compound & space group & system & method & computed energy band gap [eV] & observed \\
\hline
Hf4N & Cmmm & in the unit cell of Ti4N & HISS & 0.00 & - \\
TaAu & P4/mmm & on the lattice of TaPt & LDA & 0.00 & - \\
ilmenite-type LiNbO3 & R-3 & -1% biaxial strain in the (11-20) plane & r²SCAN & 4.35 & unstrained LiNbO3 (R3c): band gap 3.97 eV (optical absorption edge) \\
LaBiO2Se & P21/m & uniaxial strain ∥ [001]: +3% & PBEsol & 2.11 & - \\
ordered Hf0.25Zr0.75O2 & I-42m & - & HSE06 & 5.80 & - \\
Ga2PbBr6 & R3 & -4.5% (0001) biaxial strain & r2SCANh & 3.75 & - \\
HfMo2Si2C5 & P3m1 & on the lattice of TiMo2Si2C5 & r2SCAN+SOC & 0.00 & - \\
ordered CdSe0.4Te0.6 & I-4m2 & - & Hartree-Fock & 7.16 & CdSe0.4Te0.6 (alloy): band gap 1.32 eV (minimum of gap versus composition) \\
LiAl2NbO6 & R3 & - & GW (G0W0 from r2SCAN) & 5.75 & - \\
YNi2Si2 & I4/mmm & +2% biaxial (110) strain at constant perpendicular cell length & LDA & 0.00 & - \\
Sr2YScAg4Zn2 & C222 & - & r2SCAN+rVV10 & 0.00 & - \\
Sr2PbSnO6 & P21/c & 4 GPa & HSE12 & 2.96 & - \\
Cr3WSb8 & P422 & -3.6% biaxial strain in the (110) plane, other dimensions held & HSE06 & 0.00 & - \\
Cs2FeGeTe4 & I-42m & - & HSE06 & 1.37 & - \\
BaSrCaMoO6 & F-43m & - & DD-PBE0 & 4.01 & - \\
1T-HfSe2 & P-3m1 & - & HSE12 & 1.42 & band gap 1.0 eV (295 K, scanning tunnelling spectroscopy) \\
Cs4Sn3PbSb4 & P3m1 & -2.4% (10-10) biaxial strain & r²SCAN & 0.47 & - \\
Ga2Al2N3P & Cmm2 & - & r²SCAN & 0.46 & - \\
ordered Cd0.5Hg0.5S & R3m & 4.5 GPa & HSE06 & 1.13 & - \\
TiV3C2 & P3m1 & in the unit cell of TiTa3C2 & PBEsol & 0.00 & - \\
Ba2PtAu & Amm2 & at 6 GPa & HSE12s & 0.00 & - \\
Na2LiRhH6 & P-3m1 & +1.6% biaxial strain in the (0001) plane, other dimensions held & HSE06 & 4.07 & - \\
ordered In0.5Ga0.5AlO3 & R-3 & uniaxial strain ∥ [0001]: -1% & HSE06 & 5.05 & - \\
TaZrMo2P4 & Pmm2 & - & mBEEF & 0.00 & - \\
corundum-type Ga2O3 & - & uniaxial strain ∥ [1-100]: +3% & HSE06 & 4.44 & unstrained Ga2O3 (α, corundum, R-3c): band gap 5.1 eV \\
Nb3C & Cmcm & in the unit cell of V3C & r²SCAN & 0.00 & - \\
MgCdZn2O4 & R3m & - & r²SCAN & 0.98 & - \\
MgSe & P42/mnm & +0.8% (100) biaxial strain & GW (G0W0 from HSE06) & 4.53 & unstrained MgSe (zinc blende, F-43m): band gap 4.05 eV (300 K) \\
Pt2Ge & I4/mmm & in the unit cell of Pt2Si & HSE06 & 0.00 & - \\
VMoPtNi & Pmmm & - & PBEsol & 0.00 & - \\
ScPSe & I4/mmm & - & LDA & 0.00 & - \\
AgNi2AlO4 & I-42m & -1.2% biaxial strain in the (110) plane & r2SCAN+rVV10 & 0.81 & - \\